CdZn$_7$P$_8$Se$_8$S$_{16}$ (C2)
functional: G0W0 with spin-orbit coupling
calculated band gap: 3.00 eV

Bi$_3$Cu$_4$InW$_8$O$_{32}$ (P$\bar{1}$)
functional: r²SCAN
calculated band gap: 1.27 eV

Mg$_8$Cd$_7$ZnSe$_8$S$_8$ (Cm)
functional: HSEsol
calculated band gap: 2.43 eV

CdBeS2 (I-42d)
functional: HSE
calculated band gap: 3.56 eV

MgHgO2 (R-3m)
functional: HSE
calculated band gap: 3.19 eV

Gd$_2$ZrO$_5$ (gadolinium zirconium oxide) (C2/c)
functional: HSE
calculated band gap: 4.72 eV

cubic Laves phase PrNi$_2$
functional: r²SCAN
remark: 4f levels left out
calculated band gap: 0.00 eV

Cs$_2$PdAs$_2$ (cesium palladium arsenide) (Cmcm)
functional: HSE
calculated band gap: 1.46 eV

RbYS$_2$ (rubidium yttrium sulfide) (R$\bar{3}$m)
functional: DD-r2SCANH with spin-orbit coupling
calculated band gap: 4.06 eV
measured: RbYS2 (R-3m): band gap 4.04 eV (doped, band edge in photoluminescence excitation)

LiBC (P6$_3$/mmc)
functional: HSE
calculated band gap: 1.60 eV

In2TeS2 (Cmc21)
functional: DD-r2SCANH with spin-orbit coupling
calculated band gap: 1.92 eV

Hf$_4$SiN$_2$ (Cmcm)
functional: r²SCAN
calculated band gap: 0.00 eV